DFT results

* zinc-blende InAs (space group F-43m): PBEsol, harmonic, on the crystal relaxed again in that (remark: without LO-TO splitting) ω_max(Γ) 209 cm^-1; vs lab value: highest zone-centre phonon = 217.4 cm⁻¹ (zincblende, 300 K, polarized micro-Raman)
* Fe2Ge3 (space group P-4c2): r²SCANh calculated bandgap 0.3 eV
* rock-salt ytterbium monotelluride: optB88-vdW cell volume per atom 31 Å³/atom; vs lab value: volume = 32.25 Å³/atom (diffraction)
* SmPd2Al3 (space group P6/mmm): rVV10 lattice parameter along the a axis 5.450 Å, cell length c 4.273 Å; vs lab value: a = 5.397, c = 4.199 Å (single crystal, 20 K, single-crystal neutron diffraction)
* Ba5(BO3)3F (space group Pnma), based on the r2SCAN crystal structure: LC-ωPBE calculated bandgap 11.1 eV; vs lab value: optical gap = 5.42 eV (orthorhombic, Sr5(BO3)3F type, single crystal, 80 K, optical absorption)
* cubic silver(I) phosphate: r²SCANh lattice parameter along the a axis 6.014 Å; vs lab value: a = 6.01 Å (H2_1, diffraction)
* α-lithium orthoborate: B3LYP cell volume per atom 9 Å³/atom; vs lab value: volume = 8.74 Å³/atom (diffraction)
* molybdenum borocarbide (Mo2BC) (space group Cmcm): optB86b-vdW heat of formation -0.3 eV per atom
* tetragonal strontium molybdate: r²SCAN+D4 calculated lowest direct bandgap 4.16 eV
* Cs2ZnSn3Se8 (space group P212121): PBE0 (remark: it relaxed far from the starting structure) heat of formation -0.8 eV per atom
* Pb2O3 (space group P21/c): r²SCAN+D3 heat of formation -1.1 eV per atom; vs lab value: formation enthalpy = -491.7 kJ/mol (298 K)
* strontium hexaferrite (SrFe12O19): DFT (PBEsol) cell volume per atom 9 Å³/atom; vs lab value: volume = 10.39 Å³/atom (diffraction)